Simulation summary

Formula & Symmetry & Case & Theory & Remark & Result & experiment \\
\hline
AgF2 & R-3m & - & hybrid DFT (HSE06) & - & computed least direct gap 1.18 eV & AgF2 (alpha-AgF2, Pbca): band gap 2.2 eV (ceramic, spectroscopic ellipsometry) \\
triclinic TiGeF$_6$ & P$\bar{1}$, #2 & - & DFT (r2SCAN) & - & shear modulus 8 GPa; Young's modulus 18 GPa & - \\
orthorhombic MnUO$_4$ & Imma, #74 & - & r2SCAN+U & - & energy of formation -2.85 eV/atom & - \\
rhombohedral InSe(0001) & R$\bar{3}$m, #166 & - & DFT (r2SCAN) & - & ionization energy 6.05 eV & - \\
orthorhombic Ti$_{10}$Cd$_2$PbB$_{16}$ & Immm, #71 & - & DFT (r2SCAN) & - & density 5.77 g/cm³; energy above competing phases 43 meV/atom; cohesive energy 6.10 eV/atom; states at Fermi level 0.26 per eV per atom & - \\
trigonal AlSiNTe$_2$ & P3m1, #156 & - & r2SCAN+rVV10 & - & net moment 0.00 μB/atom & - \\
HfGeSe & P4/nmm & - & r2SCAN+rVV10 & - & mean surface energy of the equilibrium shape 0.89 J/m²; share of the equilibrium shape on its main form of face 52 %; flatness of the equilibrium shape 2.48; elongation of the equilibrium shape 1; sphericity of the equilibrium shape 0.80; formation energy of a 5 nm particle -0.931 eV per atom & - \\
MnNi & Imma & - & DFT (r2SCAN) & - & volume 12.4 Å³/atom & MnNi (P4/mmm): volume 11.89 Å³/atom (diffraction) \\
tetragonal MgHf$_2$ZnAl$_8$ & I$\bar{4}$m2, #119 & - & DFT (r2SCAN) & - & volume 16.9 Å³/atom & - \\
TiRh2Cu & P42/mmc & (111) surface & DFT (r2SCAN) & - & work function 4.52 eV & - \\
β-Cu$_3$Fe$_4$V$_6$O$_{24}$(0 1 0) & - & - & r2SCAN+U & - & surface energy 0.54 J/m2 & - \\
ThHf2S6 & P-31m & - & r2SCAN+rVV10 & - & net moment 0.00 μB/atom & - \\
orthorhombic Ga$_2$Ge$_2$S$_5$ & Pna2$_1$, #33 & - & DFT (r2SCAN) & - & density 3.59 g/cm³; energy above competing phases 23 meV/atom; cohesive energy 3.70 eV/atom & - \\
tetragonal CsPtAu$_2$Ga$_4$ & P4/mmm, #123 & - & r2SCAN+rVV10 & - & net moment 0.00 μB/atom & - \\
orthorhombic TlLaO$_3$ & Pnma, #62 & - & DFT (r2SCAN) & - & density 8.55 g/cm³; energy above competing phases 42 meV/atom; cohesive energy 5.12 eV/atom & - \\
cubic La$_4$NiAu$_3$Pb$_4$ & P$\bar{4}$3m, #215 & - & DFT (r2SCAN) & - & bulk modulus 68 GPa & - \\
tetragonal NaIr$_4$GaAl$_2$Ge & P4/nmm, #129 & - & r2SCAN+rVV10 & - & density 11.80 g/cm³; energy above competing phases 41 meV/atom; cohesive energy 5.76 eV/atom; states at Fermi level 0.19 per eV per atom & - \\
hexagonal NaGa$_2$Hf$_2$N$_5$ & P6$_3$mc, #186 & - & DFT (r2SCAN) & - & energy of formation -1.21 eV/atom & - \\
orthorhombic GdBO$_3$ & Pnma, #62 & - & DFT (r2SCAN) & - & lowest optical vibration at Γ 25 cm⁻¹ & - \\
Chevrel-phase MgMo3Se4 & P-1 & neutral Se vacancy & r2SCANh & - & change of the net moment by a vacancy 0.00 μB & - \\
triclinic BeCN$_2$ & P$\bar{1}$, #2 & - & hybrid DFT (HSE06) & - & computed band gap 3.79 eV & - \\
tetragonal Zn$_2$SnO$_4$ & P4$_1$22, #91 & - & DFT (r2SCAN) & - & computed least direct gap 2.01 eV & - \\
triclinic Hf$_8$O$_{15}$F$_2$ & P$\bar{1}$, #2 & - & hybrid DFT (HSE06) & - & computed band gap 5.76 eV & - \\
monoclinic Ti$_{19}$S$_{20}$ & Cm, #8 & - & DFT (r2SCAN) & - & density 4.33 g/cm³; energy above competing phases 30 meV/atom; cohesive energy 5.42 eV/atom; states at Fermi level 0.22 per eV per atom & - \\
monoclinic Sr$_2$Bi$_3$FeO$_{12}$ & C2/m, #12 & - & DFT (r2SCAN) & - & volume 15.1 Å³/atom & - \\
orthorhombic Cs$_{12}$Ag$_6$BiTa$_5$Te$_{24}$ & F222, #22 & - & hybrid DFT (HSE06) & - & computed band gap 0.72 eV & - \\
monoclinic Pr$_3$Ta$_3$N$_8$ & P2$_1$/c, #14 & - & hybrid DFT (HSE06) & 4f levels left out & computed band gap 0.42 eV & - \\
LuSc3As4 & Pm-3m & (100) surface, slab: large & RPBE & - & adsorption energy of O by RPBE 0.34 eV & - \\
monoclinic W$_5$Re$_2$O$_{22}$ & C2, #5 & - & r2SCAN+U+rVV10 & - & volume 13.9 Å³/atom & - \\
orthorhombic Ta$_2$Pd$_3$ & Pmmm, #47 & - & DFT (r2SCAN) & - & net moment 0.00 μB/atom & - \\
trirutile-type Al$_2$TeO$_6$ & - & - & G0W0 with spin-orbit coupling & - & computed band gap 5.36 eV & - \\
Li3Rh4AgCd4Sn4 & P-43m & (110) surface & DFT (r2SCAN) & on the LiRh2AgCd2Sn2 side of (110), nearest to Rh & barrier to splitting gaseous H2 in r2SCAN 0.07 eV & - \\